{"compound": "As₂O₇Zn₂", "space_group": "#15", "method": "r²SCAN", "volume per atom [Å^3/atom]": 12.2, "lab value": "volume 12.13 Å³/atom (240 K, diffraction)"}
{"compound": "K₂Na₂P₄O₁₂·2H₂O", "space_group": "#2", "method": "r²SCAN", "n(O 2p) per atom summed over filled states": 5.0, "barycentre of the filled part of the O 2p band referenced to the valence band edge Ev [eV]": -2.38}